Calculated properties

When HgTe (zinc blende, F-43m) is measured, the highest zone-centre phonon is 116 cm⁻¹ (film, 1.5 K, resonant Raman scattering). We ran DFT (PBEsol) on HgTe [P3_221, no. 154] (at 0.5 GPa) (remark: without LO-TO splitting) and found that its highest-frequency Γ mode without LO–TO splitting is 166 1/cm.

We ran MACE-MPA-0 (machine-learned potential) on Sc5Ga2N7 [R-3m, no. 166] (remark: without LO-TO splitting) and found that its highest-frequency Γ mode without LO–TO splitting is 626 1/cm.